First-principles data

Task: estimate the DFT (PBE) result for zirconium substituting for yttrium (ZrY) in trigonal yttrium scandium indium nitride YScInN3 (space group P3m1, No. 156) (1 in 4).
Answer: unit-cell edge length a 3.330 Å, c lattice constant 8.032 Å, average distance from the impurity site to the 6 nearest atoms 2.294 Å and volume change per atom -1.618 %

Task: estimate the rev-vdW-DF2 result for iodine substituting for selenium (ISe) (next to 3 Pt) in trigonal tantalum platinum selenide TaPtSe4 (space group P-3m1, No. 164) (1 in 16).
Answer: unit-cell edge length a 3.620 Å, c lattice constant 11.97 Å, average distance from the impurity site to the 3 nearest atoms 2.751 Å and volume change per atom 2.133 %

In experiments on SiO2 (C2/c), a = 7.136, b = 12.369, c = 7.174 Å (coesite (monoclinic), single crystal, single-crystal X-ray diffraction, on the paper's own axes).
Task: estimate the r2SCAN meta-GGA result for coesite (SiO2).
Answer: unit-cell edge length a 7.149 Å, unit cell dimension b 12.40 Å, c lattice constant 7.138 Å and β angle of the conventional unit cell 119.5 degrees

Task: estimate the DFT (PBE) result for mercury substituting for aluminum (HgAl) in trigonal ordered Ga0.75Al0.25As (space group P3m1, No. 156) (1 in 4).
Answer: unit-cell edge length a 4.070 Å, c lattice constant 13.49 Å, average distance from the impurity site to the 4 nearest atoms 2.629 Å and volume change per atom 1.305 %